crystal & space group & case & theory & volume [Å³/atom] & measured \\
\hline
CuAu-I ordered InGaAs$_2$ & - & - & vdW-DF-C09 & 26.1 & - \\
Na$_3$V$_6$N$_{11}$ & P4bm, #100 & -1% uniaxial deformation along [100] & PBEsol & 13.8 & - \\
GaInO3 & R-3 & - & PBEsol & 11.2 & GaInO3 (P63/mmc): volume = 11.42 Å³/atom (diffraction) \\
zinc metastannate & R32, #155 & at 2.5 gigapascals & PBEsol & 11.3 & - \\
BaPbZr2O6 & Cm & -0.75% biaxial strain in the (100) plane & SevenNet-l3i5 (machine-learned potential) & 15.2 & - \\
Ti$_8$C$_5$ & R$\bar{3}$m, #166 & under biaxial strain of +1.5% in the (0001) plane & PET-OMAD-S (machine-learned potential) & 12.3 & - \\
half-Heusler TiCoAs & F$\bar{4}$3m, #216 & at 10 gigapascals & PBEsol & 13.5 & - \\
InGa3Se3S & P3m1 & - & r²SCAN+D3(BJ) & 24.9 & - \\
PtCo$_2$Ni & P4/mmm, #123 & - & MACE-MPA-0 (machine-learned potential) & 12.3 & - \\
Ti$_2$Ru$_3$Al$_3$ & P$\bar{4}$m2, #115 & under biaxial strain of +0.8% in the (100) plane & PET-OMat-S (machine-learned potential) & 14.7 & - \\
2D layered cesium antimony iodide & - & - & PBE & 49.4 & volume = 45.73 Å³/atom (diffraction) \\
LaCu$_2$Si & R$\bar{3}$m, #166 & - & PET-OMat-S (machine-learned potential) & 18.6 & - \\
Tl$_2$InGaSe$_4$ & I$\bar{4}$2m, #121 & +1.5% uniaxial deformation along [001] & PBE & 29.0 & - \\
ZrNb$_2$TaSi$_8$ & C222, #21 & - & r2SCAN & 15.0 & - \\
Ru$_3$Rh & Pmm2, #25 & - & PET-OMat-S (machine-learned potential) & 13.8 & - \\
Be$_3$ZnO$_3$Se & Pm, #6 & - & SevenNet-0+D3(BJ) (machine-learned potential) & 11.1 & - \\
Mg$_4$SnGeSi$_2$O$_{12}$ & P1, #1 & under biaxial strain of -1% in the (100) plane & PBEsol & 11.8 & - \\
Pb$_4$SnS$_5$ & I4/mmm, #139 & - & SevenNet-0 (machine-learned potential) & 26.7 & - \\
tungsten digermanide & I4/mmm, #139 & - & SevenNet-l3i5 (machine-learned potential) & 15.4 & - \\
Mn$_2$FeNi & P4/mmm, #123 & under biaxial strain of -0.75% in the (100) plane & MACE-MPA-0 (machine-learned potential) & 12.0 & - \\
WSSe & P3m1, #156 & under biaxial strain of +2.4% in the (0001) plane & GFN1-xTB (tight binding) & 18.6 & - \\
Pb3ZrTi2O9 & Pmm2 & -1.5% biaxial strain in the (010) plane & PBEsol & 13.0 & - \\
Cd$_2$STe & P4/mmm, #123 & - & r2SCAN & 24.5 & - \\
Ru$_2$GeSi & P2$_1$, #4 & -1.6% uniaxial deformation along [010] & PBE & 13.9 & - \\